Computed values

## Ga3PAs2 in Cm, -1.2% uniaxial strain along [001]
GLLB-SC results
remark: doubtful: the result may have an error that comes from the set-up or the analysis
electron effective mass: 0.09 m0

## Ga7N2P5 in R3m, +0.5% biaxial strain in the (0001) plane
PBEsol results
energy relative to the unstrained structure: 0.538 meV atom⁻¹
mean in-plane stress σ_∥ (positive = tensile): 1.011 GPa

## CsTlSnF6 in P3m1
SevenNet-0 (machine-learned potential) results
ΔH_f: -2.49 eV/atom

## BaAlGe in P-6m2
PBEsol results
remark: doubtful: the smearing may have much effect on the result
minimum optical phonon frequency ω_min at the Γ point (imaginary modes negative): 55.75 1/cm

## Sc2InGaS6 in R3
PBEsol results
volume per atom: 20.4 A^3/atom

## TaMo2ReS8 in Pmm2, -1.5% biaxial strain in the (010) plane
r2SCAN+D3(BJ) results
volume per atom: 17.6 A^3/atom

## simple cubic As
r2SCAN+D4 results
volume per atom: 19.5 A^3/atom
measured: As (R-3m): volume 21.30 Å³/atom (4 K, diffraction)

## IrCo2Si6 in P-3m1, at 5 GPa
PBE results
lattice constant a: 3.834 Å
c: 9.500 Å
mass per unit volume: 6.571 g/cc
mean nearest-neighbour distance: 2.301 Å
mean Ir-site bond distance (CN = 8): 2.444 Å

## AlB3N2P2, nanosheet, +3% biaxial strain in its plane
SCAN results
remark: doubtful
E_vac − E_VBM: 5.89 eV

## W4VN5 in I4/m
SevenNet-l3i5 (machine-learned potential) results
remark: without LO-TO splitting
ω_max(Γ): 542 1/cm

## MgZnO2 in P3m1, -3% biaxial strain in the (0001) plane
SevenNet-l3i5 (machine-learned potential) results
volume per atom: 11.9 A^3/atom

## 3R-MoS2 in R3m, at 1.5 GPa
PET-OMat-S+D3(BJ) (machine-learned potential) results
volume per atom: 16.9 A^3/atom
measured: MoS2 (R3m) at ambient pressure: volume 17.68 Å³/atom (diffraction)

## SnZnS2 in Pm, -1% uniaxial strain along [100]
rVV10 results
largest Sn–ligand distance in the first coordination shell: 2.706 Å
strain averaged over the two transverse directions: 0.165 %

## Cs2BiPb3 in R-3m
SevenNet-l3i5 (machine-learned potential) results
ΔH_f: -0.22 eV/atom

## AuCNS in P6_3mc
LDA results
m_h* (harmonic average over directions): 0.549 m0

## Cd4SeTe3 in Pmm2, -4.5% biaxial strain in the (100) plane
PBEsol results
volume per atom: 31.2 A^3/atom

## ScGaS3 in P3m1, at 1 GPa
r2SCAN+rVV10 results
volume per atom: 20.8 A^3/atom

## YGaPSb in Pmm2
PBEsol results
volume per atom: 28.8 A^3/atom

## Lu2ScZn9 in P-3m1
PBE results
near-Fermi-level density of states (DOS, window half-width ≈ 0.4 eV): 0.675 states/eV per atom

## Pb3SiS8 in R-3m, +1.6% biaxial strain in the (0001) plane
LDA results
lattice strain Δd/d_0 of the (0001) planes: -0.901 %

## WMo3S3Se5 in Pm
GFN1-xTB (tight binding) results
remark: doubtful: it relaxed to a cell whose proportions differ from the given one's by over 8%
volume per atom: 18.8 A^3/atom

## Mo2ZrTiN4 in Pmm2
PBEsol results
volume per atom: 10.2 A^3/atom

## TiMoRh3Co3 in P-4m2
LDA results
remark: doubtful: it includes the strain energy of another functional's geometry
ΔH_f: -0.32 eV/atom

## cochromite (CoCr2O4), -2.4% biaxial strain in the (001) plane, other dimensions held
rigid-ion Morse (force field) results
energy relative to the unstrained structure: 15.84 meV atom⁻¹
mean in-plane stress σ_∥ (positive = tensile): -10.58 GPa